{"compound": "orthorhombic Ho3CoSi2", "space_group": "Pnma, orthorhombic", "method": "r2SCAN meta-GGA", "volume [Å³/atom]": 21.2}
{"compound": "tetragonal BaNd2S4", "space_group": "I-42d, tetragonal", "method": "r2SCAN+rVV10", "remark": "4f levels left out", "calculated least direct gap [eV]": 2.40}
{"compound": "orthorhombic TaNiGe", "space_group": "Pnma, orthorhombic", "method": "DFT (PBEsol)", "bulk modulus [GPa]": 221}
{"compound": "rhombohedral CaSb2Te4", "space_group": "R-3m, rhombohedral", "system": "(0001)-oriented surface", "method": "the study of adsorption in HSE06+D4 (starting from r2SCAN+rVV10's structures)", "adsorption energy of CO by HSE06+D4 [eV]": -0.10}
{"compound": "monoclinic MoAl31Bi16Sb16", "space_group": "C2, monoclinic", "method": "r2SCAN+rVV10", "volume [Å³/atom]": 30.5}
{"compound": "orthorhombic Ca3Pt4Al7", "space_group": "Immm, orthorhombic", "method": "r2SCAN meta-GGA", "energy of formation [eV/atom]": -0.95}
{"compound": "orthorhombic YCoB4", "space_group": "Pbam, orthorhombic", "method": "r2SCAN meta-GGA", "volume [Å³/atom]": 9.5}
{"compound": "cubic ordered Mg0.75Zn0.25O", "space_group": "Pm-3m, cubic", "method": "HSE06 hybrid DFT", "net moment [μB/atom]": 0.00}
{"compound": "tetragonal Hf4CdIn10Al", "space_group": "P4mm, tetragonal", "method": "r2SCAN+rVV10", "elongation of the equilibrium shape": 1, "flatness of the equilibrium shape": 1.07, "mean surface energy of the equilibrium shape [J/m²]": 1.14, "formation energy of a 5 nm particle [eV per atom]": 0.011, "sphericity of the equilibrium shape": 0.92, "share of the equilibrium shape on {001} [%]": 10.7}
{"compound": "orthorhombic CaNiSi3", "space_group": "Cmmm, orthorhombic", "method": "r2SCAN meta-GGA", "energy of formation [eV/atom]": -0.49}
{"compound": "orthorhombic PrGa4", "space_group": "Imma, orthorhombic", "method": "r2SCAN meta-GGA", "mean energy of a set of vacancies [eV]": 0.62}
{"compound": "cubic Ag26MgF27", "space_group": "Fm-3m, cubic", "system": "(111)-oriented surface", "method": "r2SCAN meta-GGA", "remark": "perhaps lowered by a distortion", "surface energy [J/m2]": 0.53}
{"compound": "hexagonal RbNi2Al9", "space_group": "P6/mmm, hexagonal", "method": "r2SCAN meta-GGA", "net moment [μB/atom]": 0.00}
{"compound": "Li2Cr2O7", "space_group": "C2/c", "method": "r2SCAN meta-GGA", "electronic permittivity by r2SCAN": 3.29}
{"compound": "orthorhombic TmCoC2", "space_group": "Amm2, orthorhombic", "system": "(100)-oriented surface", "method": "r2SCAN meta-GGA", "remark": "on (100), nearest to Co and Tm", "barrier to splitting adsorbed NH3 in r2SCAN [eV]": 0.57, "energy of NH3's fragments side by side in r2SCAN [eV]": -1.71, "transition-state energy for splitting NH3 in r2SCAN [eV]": -0.564}
{"compound": "rhombohedral ordered ScSb0.5P0.5", "space_group": "R-3m, rhombohedral", "method": "r2SCAN meta-GGA", "density [g/cm³]": 4.61, "energy above competing phases [meV/atom]": 35, "cohesive energy [eV/atom]": 4.87, "states at Fermi level [per eV per atom]": 0.18}
{"compound": "Zr3TiMo8O32", "space_group": "C2", "method": "r2SCANh", "calculated band gap [eV]": 3.91}
{"compound": "Pd2AgGa", "space_group": "P4/mmm", "method": "r2SCAN meta-GGA", "volume [Å³/atom]": 15.2}
{"compound": "hexagonal HfMoN2", "space_group": "P63/mmc, hexagonal", "system": "(10-13)-oriented surface", "method": "r2SCAN meta-GGA", "surface energy [J/m2]": 0.31}
{"compound": "CdZn4Te4Se", "space_group": "Imm2", "method": "r2SCAN+rVV10", "volume [Å³/atom]": 28.1}
{"compound": "monoclinic Na2BaSi2O6", "space_group": "P21, monoclinic", "lab value": "volume 14.02 Å³/atom (diffraction)", "method": "r2SCAN+rVV10", "volume [Å³/atom]": 13.8}
{"compound": "BaGe2O5", "space_group": "Cmce", "method": "HSE06 hybrid DFT", "calculated least direct gap [eV]": 3.98}
{"compound": "tetragonal ordered In0.5Ga0.5Sb", "space_group": "I-42d, tetragonal", "method": "r2SCAN meta-GGA", "bulk modulus [GPa]": 48}
{"compound": "orthorhombic La2InSi2", "space_group": "Pbam, orthorhombic", "method": "r2SCAN+rVV10", "elongation of the equilibrium shape": 1.21, "flatness of the equilibrium shape": 1.136, "share of the equilibrium shape on its main form of face [%]": 22, "mean surface energy of the equilibrium shape [J/m²]": 1.04, "formation energy of a 5 nm particle [eV per atom]": -0.572, "sphericity of the equilibrium shape": 0.94}